{"compound": "C7H5N", "space_group": "No. 7", "method": "HSE06+D3", "lattice parameter a [Å]": 3.879, "b lattice parameter [Å]": 5.917, "lattice constant c [Å]": 12.07, "mass density [g cm⁻³]": 1.245, "mean nearest-neighbor separation [Å]": 1.135, "interaxial angle β in the conventional cell [degrees]": 96.88, "measured": "a = 3.829, b = 6.033, c = 12.139 Å (single crystal, 135 K, single-crystal X-ray diffraction, on the paper's own axes)"}
{"compound": "Cu2MnGeS4", "space_group": "No. 121", "system": "under biaxial strain of +1% in the (001) plane", "method": "r²SCAN", "lattice parameter a [Å]": 5.443, "lattice constant c [Å]": 10.32, "mass density [g cm⁻³]": 4.159, "mean nearest-neighbor separation [Å]": 2.285, "shortest Cu–neighbor distance in the first coordination shell [Å]": 2.296, "maximum first-shell Cu–neighbour separation r_max [Å]": 2.296, "measured": "unstrained Cu2MnGeS4 (orthorhombic, Pmn21): density = 4.087 g/cm³ (X-ray density)"}